| Compound | Space group | System | Theory | Result | measured |
|---|---|---|---|---|---|
| InGaN2 | R-3m | - | PBE | lattice constant a 3.177 Å; lattice constant c 15.64 Å; density 7.744 g/cm³; mean distance to the nearest neighbour 2.217 Å | - |
| NaAgH2O2 | Pma2 | +2.4% biaxial strain in the (010) plane | PBEsol | lattice constant a 6.387 Å; lattice constant b 6.545 Å; lattice constant c 3.008 Å; density 4.355 g/cm³; mean distance to the nearest neighbour 1.404 Å; shortest distance from O to its first shell of neighbours 0.984 Å | - |
| β-Ge3N4 | P63/m | +1.6% uniaxial strain along [0001] | PBE | lattice constant a 8.097 Å; lattice constant c 3.161 Å; density 5.069 g/cm³; mean distance to the nearest neighbour 1.855 Å; shortest distance from Ge to its first shell of neighbours 1.850 Å; longest distance from Ge to its first shell of neighbours 1.867 Å | unstrained Ge3N4 (P63/m): a = 8.038, c = 3.074 Å (powder); unstrained Ge3N4 (phase not stated): density 5.25 g/cm³ (300 K) |
| TaWS2Te2 | Cm | uniaxial strain ∥ [010]: +2% | r2SCAN+D3(BJ) | lattice constant a 13.00 Å; lattice constant b 3.502 Å; lattice constant c 5.934 Å; density 8.499 g/cm³; mean distance to the nearest neighbour 2.532 Å; shortest distance from W to its first shell of neighbours 2.419 Å | - |